Computed values

1. lanthanum aluminum germanide (I41md): r²SCAN lattice parameter a 4.373 Å, length of lattice vector c 14.75 Å, mass per unit volume 5.617 g/cm^3, mean NN distance 2.737 Å; vs experimental value: a = 4.334, c = 14.81 Å (LaPtSi-type tetragonal, single crystal, 250 K, single-crystal x-ray diffraction)
2. CrAgGe2O6 (C2/c): PBE+U lattice parameter a 10.21 Å, unit-cell parameter b 9.103 Å, length of lattice vector c 5.602 Å, angle between the a and c axes of the conventional cell 108.0 deg
3. SiGe (R-3m), -1% (0001) biaxial strain: GGA-PBEsol lattice parameter a 3.893 Å, length of lattice vector c 19.30 Å, mass per unit volume 3.960 g/cm^3, mean NN distance 2.369 Å, minimum first-shell distance around Ge 2.391 Å, distance from germanium to the furthest atom in its first coordination sphere 2.460 Å
4. rock-salt barium monosulfide (Fm-3m): DFT-LDA lattice parameter a 6.306 Å, mass per unit volume 4.486 g/cm^3, mean NN distance 3.153 Å; vs experimental value: a = 6.37 Å (face-centered cubic), density 4.25 g/cm³ (cubic, 298 K)
5. Ba2RuNbO6 (P4/mmm), +3% uniaxial strain along [110]: r²SCAN lattice parameter a 4.115 Å, length of lattice vector c 8.033 Å, mass per unit volume 6.899 g/cm^3, mean NN distance 2.170 Å, minimum first-shell distance around O 1.949 Å, distance from oxygen to the furthest atom in its first coordination sphere 2.067 Å
6. Zn2AsBr (R3m): PBE+D3(BJ) lattice parameter a 4.128 Å, length of lattice vector c 20.36 Å, mass per unit volume 4.735 g/cm^3, mean NN distance 2.443 Å
7. ZnCd2Se3 (I-4m2), +3% (001) biaxial strain: r²SCAN lattice parameter a 4.335 Å, length of lattice vector c 17.35 Å, mass per unit volume 5.368 g/cm^3, mean NN distance 2.582 Å, minimum first-shell distance around Se 2.507 Å, distance from selenium to the furthest atom in its first coordination sphere 2.659 Å
8. MnNaAs (P4/nmm): GGA-PBEsol lattice parameter a 4.029 Å, length of lattice vector c 7.026 Å, mass per unit volume 4.451 g/cm^3, mean NN distance 2.664 Å, minimum first-shell distance around Na 3.033 Å, distance from sodium to the furthest atom in its first coordination sphere 3.512 Å; vs experimental value: a = 4.213, c = 7.096 Å (high-resolution X-ray diffraction), density 4.09 g/cm³ (Cu2Sb type, measured density)
9. Nb2SnBaO6 (P4/mmm), -2% (001) biaxial strain: GGA-PBEsol lattice parameter a 3.973 Å, length of lattice vector c 8.194 Å, mass per unit volume 6.904 g/cm^3, mean NN distance 2.164 Å, minimum first-shell distance around Sn 2.810 Å, distance from tin to the furthest atom in its first coordination sphere 2.837 Å
10. NiNa2O2 (Immm), uniaxial strain ∥ [100]: +2%: GGA-PBEsol lattice parameter a 2.888 Å, unit-cell parameter b 4.560 Å, length of lattice vector c 9.338 Å, mass per unit volume 3.691 g/cm^3, mean NN distance 2.059 Å, minimum first-shell distance around Ni 1.886 Å
11. Sn3GeSi2N8 (Pm), -0.8% biaxial strain in the (010) plane: GGA-PBE lattice parameter a 8.299 Å, unit-cell parameter b 3.216 Å, length of lattice vector c 8.363 Å, mass per unit volume 5.104 g/cm^3, mean NN distance 1.841 Å, minimum first-shell distance around Si 1.724 Å
12. AlSc6YN8 (Pmm2): GGA-PBE lattice parameter a 3.187 Å, unit-cell parameter b 4.563 Å, length of lattice vector c 12.78 Å, mass per unit volume 4.448 g/cm^3, mean NN distance 2.225 Å